revPBE gives LiMnO2 [P2/c] (at 6 GPa) a calculated Eg of 1.10 eV. LDA predicts that NaAg3Li4S4 [P-43m] has a calculated Eg of 0.99 eV. HSE06@PBE gives MgGa2S2Se2 [C2] (biaxial ε∥ = +0.75%, (001) plane) a calculated Eg of 3.22 eV. PBEsol+D3 gives Be2C [Fm-3m] (+1.5% uniaxial strain along [110]) a calculated Eg of 2.06 eV. HSE06@PBE predicts that a two-dimensional (2D) nanosheet of ZrTe2O8 has a calculated Eg of 4.74 eV. HSE06 predicts that orthorhombic CsAlH4 has a calculated Eg of 6.19 eV. PBE predicts that FePtNi2 [P-6m2] (uniaxially strained by -2.4% along [1-100]) has a calculated Eg of 0.00 eV. HSE06@PBE gives MgSiP2 [Pna21] a calculated Eg of 2.53 eV. Experimentally, MgSiP2 (chalcopyrite, I-42d) has a band gap of 2.03 eV (298 K, pseudodirect, E perpendicular to c, photoconductivity). HSE03 gives a two-dimensional (2D) nanosheet of WSSe a calculated Eg of 2.07 eV. HSE06 predicts that YSc2N3 [P-3m1] (remark: doubtful: the step to a band edge, which was taken from another method's bands, may not hold here) has a calculated Eg of 0.90 eV. PBEsol predicts that La2CrNiO6 [R-3] has a calculated Eg of 0.00 eV. HSE06@PBE predicts that a two-dimensional (2D) nanosheet of ordered ZrS1.25Se0.75 (biaxial in-plane strain ε = +0.8%) has a calculated Eg of 1.68 eV. AM05 predicts that WMoN [R3m] (at 1.5 GPa) has a calculated Eg of 0.00 eV. PBE predicts that Na5CoSO2 [P4/mmm] has a calculated Eg of 0.73 eV. GW (G0W0@PBE) predicts that ordered WSe1.5Te0.5 [P3m1] (biaxial ε∥ = +2%, (0001) plane) has a calculated Eg of 0.96 eV. AM05 gives ordered Hf0.25Zr0.75C [Pm-3m] (uniaxially strained by +2% along [111]) a calculated Eg of 0.00 eV. PBE0 predicts that cubic perovskite KTaO3 (biaxial ε∥ = +1%, (001) plane) has a calculated Eg of 4.10 eV. In the lab, unstrained KTaO3 (Pm-3m) shows a band gap of 3.6 eV (powder, diffuse reflectance absorption spectroscopy). PBEsol0 gives InGa5As6 [P3m1] (-3% [0001] uniaxial strain, lateral dimensions fixed) a calculated Eg of 1.53 eV. HSE06@PBE gives AgAlPt3O8 [R3m] (biaxial ε∥ = +2%, (0001) plane) a calculated Eg of 2.67 eV. HSE06@PBE gives CdZn2O3 [Cm] (uniaxially strained by +0.75% along [100]) a calculated Eg of 1.75 eV. PBE predicts that Mn4N [P-43m] has a calculated Eg of 0.00 eV. PBE predicts that Hf3CoNiSi3 [Amm2] has a calculated Eg of 0.00 eV. PBE gives Ba3Al2Si2 [Immm] (+3% biaxial strain in the (010) plane) a calculated Eg of 0.00 eV. HSE06@PBE gives SnSi2C3 [I-4m2] (biaxial ε∥ = +1.2%, (001) plane) a calculated Eg of 2.06 eV. HSE06@PBE predicts that CdZnGa4O8 [C2/m] (ε_biax = +1% in the (001) plane, all other strains zero) has a calculated Eg of 2.22 eV. PBEsol gives Au4InSb [F-43m] (at 6 GPa) a calculated Eg of 0.00 eV. HSE06 gives SnMgO2 [Imma] (+3% biaxial strain in the (001) plane, other dimensions held) a calculated Eg of 2.54 eV. PBEsol gives Ge3Si5 [Cm] (+3% uniaxial strain along [100]) a calculated Eg of 0.21 eV. PBE predicts that monoclinic NiP2 has a calculated Eg of 0.44 eV. When it is measured, the band gap is 0.5 eV (monoclinic, polycrystal, thermal gap extrapolated to 0 K, resistivity vs temperature). PBE gives TiGe2O6 [C2] a calculated Eg of 3.79 eV. vdW-DF-cx predicts that Pb2ZnTe3 [P-3m1] has a calculated Eg of 0.00 eV. HSE06 gives YAgSe2 [P2_12_12_1] a calculated Eg of 2.08 eV.